## trigonal HfNiCuAl (space group P-3m1)
HSE results
cell volume per atom: 14.8 Å^3/atom

## V2B3 (space group Cmcm)
r²SCAN results
cell volume per atom: 8.2 Å^3/atom
lab value: volume = 8.41 Å³/atom (diffraction)

## monoclinic La<sub>2</sub>Se<sub>3</sub> (lanthanum sesquiselenide) (space group P2<sub>1</sub>/m)
PET-OMat-S (machine-learned potential) results
cell volume per atom: 30.7 Å^3/atom

## tetragonal GdLuTi<sub>4</sub>Ir<sub>4</sub> (space group P4/mmm), periodic 1/1 multilayer
GGA-PBEsol results
cell volume per atom: 18.7 Å^3/atom

## trigonal NaAgCdSe<sub>2</sub> (space group P3m1)
GGA-PBEsol results
cell volume per atom: 23.5 Å^3/atom

## La2Au2AlInGa4 (space group Pmm2), superlattice period 1 + 1
MACE-MPA-0 (machine-learned potential) results
cell volume per atom: 21.9 Å^3/atom

## monoclinic Mo<sub>3</sub>WTe<sub>2</sub>S<sub>2</sub>Se<sub>4</sub> (space group Pm), periodic 4/4 multilayer
r2SCAN+D3(BJ) results
cell volume per atom: 21.1 Å^3/atom

## Ca2MgH6 (space group P-3m1)
PET-OMat-S (machine-learned potential) results
cell volume per atom: 10.5 Å^3/atom

## monoclinic BaSrMgZnSi<sub>2</sub> (space group Pm), periodic 2/2 multilayer
r²SCAN results
cell volume per atom: 25.8 Å^3/atom

## Ag4InGa (space group C2/m), 2 + 2 superlattice
MACE-MPA-0 (machine-learned potential) results
cell volume per atom: 18.7 Å^3/atom

## inverse Heusler Fe<sub>2</sub>CoGe
PET-OMat-S (machine-learned potential) results
cell volume per atom: 11.7 Å^3/atom

## orthorhombic CsAuTe (space group Cmcm)
HSE results
cell volume per atom: 44.8 Å^3/atom
lab value: CsAuTe (Pmma): volume = 39.55 Å³/atom (diffraction)

## orthorhombic BaSrMgZnN (space group Pmmm), periodic 1/1 multilayer
HSE results
cell volume per atom: 26.0 Å^3/atom

## tetragonal Ca<sub>2</sub>Pb<sub>2</sub>AsP (space group P4mm)
r²SCAN results
cell volume per atom: 28.2 Å^3/atom

## η-AuSn<sub>4</sub> (space group Ccce)
r²SCAN results
cell volume per atom: 25.5 Å^3/atom
lab value: AuSn4 (Aea2): volume = 24.84 Å³/atom (diffraction)

## tetragonal WMoRuRh (space group P4/mmm), periodic 2/2 multilayer
GGA-PBEsol results
cell volume per atom: 14.4 Å^3/atom

## trigonal Hf<sub>2</sub>C (space group P-3m1)
GGA-PBEsol results
cell volume per atom: 16.1 Å^3/atom

## monoclinic Y<sub>2</sub>SeSF<sub>2</sub> (space group P2/m), periodic 1/1 multilayer
HSE results
cell volume per atom: 20.3 Å^3/atom

## rhombohedral SbInO<sub>3</sub> (space group R3c)
OFR2 results
cell volume per atom: 15.2 Å^3/atom

## cubic PtSe<sub>2</sub> (platinum diselenide) (space group Pa-3)
r²SCAN results
cell volume per atom: 19.7 Å^3/atom
lab value: PtSe2 (P-3m1): volume = 20.18 Å³/atom (diffraction)

## tetragonal Ni<sub>3</sub>HgGa<sub>2</sub> (space group P4/mmm)
SevenNet-0 (machine-learned potential) results
cell volume per atom: 13.4 Å^3/atom

## tetragonal CoPd<sub>3</sub> (space group I4/mmm)
GGA-PBEsol results
cell volume per atom: 13.7 Å^3/atom

## rhombohedral TaSeS (space group R3m), periodic 1/1 multilayer
SCAN+rVV10 results
cell volume per atom: 20.7 Å^3/atom

## D023 zirconium trialuminide (space group I4/mmm)
r2SCAN+rVV10 results
cell volume per atom: 17.1 Å^3/atom
lab value: volume = 17.26 Å³/atom (diffraction)